Formula & Symmetry & Case & experiment & Theory & Remark & Result \\
\hline
scheelite-type YVO$_{4}$ & I4$_{1}$/a & neutral O interstitial, 24-atom cell & undoped YVO4 (I41/amd): optical gap 4.0 eV (approximate absorption edge) & HSE06 hybrid DFT & - & calculated largest eigenvalue gap in the neighborhood of the Fermi level 4.019 eV; calculated E$_{LUMO}$ − E$_{HOMO}$ 4.019 eV \\
hexagonal TlBr & P6$_{3}$/mmc & Hg dopant on a Tl site, 1 in 18 & undoped TlBr (CsCl type, Pm-3m): band gap 2.68 eV & HSE06 hybrid DFT & - & calculated largest eigenvalue gap in the neighborhood of the Fermi level 1.205 eV; calculated E$_{LUMO}$ − E$_{HOMO}$ 0.950 eV; cell spin magnetic moment 1 Bohr magnetons; largest local magnetic moment (spin contribution) 0.395 Bohr magnetons \\
Cd4Zn3S5Te2 & R3m & neutral S vacancy (site 1 of 5), 42-atom cell & - & HISS+SOC & - & calculated largest eigenvalue gap in the neighborhood of the Fermi level 0.370 eV; calculated E$_{LUMO}$ − E$_{HOMO}$ 0.370 eV \\
triclinic CuC$_{4}$NH$_{3}$I & P-1 & - & band gap 2.28 eV (powder, diffuse reflectance) & HSE06+D3(BJ) & - & calculated largest eigenvalue gap in the neighborhood of the Fermi level 1.888 eV; calculated E$_{LUMO}$ − E$_{HOMO}$ 1.888 eV \\
scheelite ZrGeO$_{4}$ & - & - & - & CAM-B3LYP & - & calculated largest eigenvalue gap in the neighborhood of the Fermi level 9.128 eV; calculated E$_{LUMO}$ − E$_{HOMO}$ 9.128 eV \\
wolframite-type MgMoO4 & P2/c & Pb substituting for Mo, 1 in 4 & undoped MgMoO4 (C2/m): band gap 4.97 eV (single crystal, optical absorption edge) & evGW0@r²SCAN & - & calculated largest eigenvalue gap in the neighborhood of the Fermi level 1.976 eV; calculated E$_{LUMO}$ − E$_{HOMO}$ 1.807 eV \\
wurtzite GaAs & P6$_{3}$mc & Cu dopant on a Ga site, 1 in 18 & undoped GaAs (sphalerite, F-43m): band gap 1.42 eV (298 K) & HSE06 hybrid DFT & - & calculated largest eigenvalue gap in the neighborhood of the Fermi level 1.113 eV; calculated E$_{LUMO}$ − E$_{HOMO}$ 0.000 eV \\
orthorhombic MgCu$_{2}$SiS$_{4}$ & Pmn2$_{1}$ & - & band gap 3.2 eV (powder, UV/Vis/NIR diffuse reflectance) & DD-RSH-CAM & - & calculated largest eigenvalue gap in the neighborhood of the Fermi level 3.795 eV; calculated E$_{LUMO}$ − E$_{HOMO}$ 3.795 eV \\
monoclinic CuZnGaSe$_{3}$ & Cm & - & - & HSE06 hybrid DFT & - & calculated largest eigenvalue gap in the neighborhood of the Fermi level 1.210 eV; calculated E$_{LUMO}$ − E$_{HOMO}$ 1.210 eV \\
orthorhombic Fr$_{2}$TlTaO$_{4}$ & Imm2 & neutral O-site vacancy (5-fold site), 32-atom cell & - & r2SCAN meta-GGA & doubtful: the cell isn't fully relaxed & calculated largest eigenvalue gap in the neighborhood of the Fermi level 2.026 eV; calculated E$_{LUMO}$ − E$_{HOMO}$ 1.818 eV \\
CuZnP2O7 & C2 & - & - & HSE06 hybrid DFT & doubtful & calculated largest eigenvalue gap in the neighborhood of the Fermi level 3.523 eV \\
trigonal SnGe$_{5}$Se$_{5}$Te & P3m1 & In dopant on a Sn site, 1 in 4 & - & DFT-LDA & - & calculated largest eigenvalue gap in the neighborhood of the Fermi level 0.202 eV; calculated E$_{LUMO}$ − E$_{HOMO}$ 0.000 eV \\
La2CoPtO6 & P21/c & Bi substituting for Co, 1 in 4 & - & HSE06 hybrid DFT & doubtful: the run may have ended in a false, metastable or unconverged electronic or spin state & calculated largest eigenvalue gap in the neighborhood of the Fermi level 1.576 eV; calculated E$_{LUMO}$ − E$_{HOMO}$ 0.000 eV \\
monoclinic CaGe$_{2}$O$_{5}$ & - & Mg dopant on a Ge site (4-fold site), 25% Mg & - & HSE06 hybrid DFT & - & calculated largest eigenvalue gap in the neighborhood of the Fermi level 2.182 eV; calculated E$_{LUMO}$ − E$_{HOMO}$ 1.310 eV; cell spin magnetic moment 2 Bohr magnetons; largest local magnetic moment (spin contribution) 0.687 Bohr magnetons \\
Ba3SiO5 & I4/mcm & S substituting for O (next to 1 Si), 1 in 20 & - & r²SCAN+SOC & - & calculated largest eigenvalue gap in the neighborhood of the Fermi level 3.948 eV; calculated E$_{LUMO}$ − E$_{HOMO}$ 3.948 eV \\
tetragonal Na$_{3}$GaI$_{4}$ & I4/mmm & neutral antisite Na on the Ga sublattice, 32-atom cell & - & DFT (PBEsol) & - & calculated largest eigenvalue gap in the neighborhood of the Fermi level 1.975 eV; calculated E$_{LUMO}$ − E$_{HOMO}$ 1.975 eV \\
K3HWOS4 & Pmn21 & V substituting for W, 1 in 4 & - & CAM-B3LYP & doubtful & calculated largest eigenvalue gap in the neighborhood of the Fermi level 3.816 eV \\
α-Ga$_{2}$O$_{3}$ & R-3c & Re dopant on a Ga site, 1 in 16 & undoped Ga2O3 (α, corundum, R-3c): band gap 5.1 eV & HSE06 hybrid DFT & doubtful & calculated largest eigenvalue gap in the neighborhood of the Fermi level 2.764 eV \\
cubic KSrRhH$_{6}$ & F-43m & neutral Rh-site vacancy, 36-atom cell & - & TASK & - & calculated largest eigenvalue gap in the neighborhood of the Fermi level 2.690 eV; calculated E$_{LUMO}$ − E$_{HOMO}$ 0.000 eV \\
thortveitite-type In$_{2}$Ge$_{2}$O$_{7}$ & C2/m & Y dopant on an In site, 1 in 6 & undoped In2Ge2O7 (C2/m): band gap 4.43 eV & GW (G₀W₀@HSE06) & - & calculated largest eigenvalue gap in the neighborhood of the Fermi level 4.861 eV; calculated E$_{LUMO}$ − E$_{HOMO}$ 4.861 eV \\
trigonal SrMg$_{5}$P$_{4}$ & P-3m1 & - & - & HSE06 hybrid DFT & - & calculated largest eigenvalue gap in the neighborhood of the Fermi level 1.902 eV; calculated E$_{LUMO}$ − E$_{HOMO}$ 1.902 eV \\
rock-salt MgO & - & Te dopant on a Mg site, 1 in 27 & undoped MgO (Fm-3m): band gap 7.8 eV & DD-RSH-CAM & - & calculated largest eigenvalue gap in the neighborhood of the Fermi level 4.400 eV; calculated E$_{LUMO}$ − E$_{HOMO}$ 4.400 eV \\
rhombohedral NaLa$_{2}$NbO$_{6}$ & R3 & - & - & HSE12 & - & calculated largest eigenvalue gap in the neighborhood of the Fermi level 5.852 eV; calculated E$_{LUMO}$ − E$_{HOMO}$ 5.852 eV \\
monoclinic GaAl$_{5}$As$_{5}$Sb & Pm & Se dopant on an As site (site 5 of 5), 1 in 20 & - & r2SCAN meta-GGA & - & calculated largest eigenvalue gap in the neighborhood of the Fermi level 1.087 eV; calculated E$_{LUMO}$ − E$_{HOMO}$ 0.000 eV \\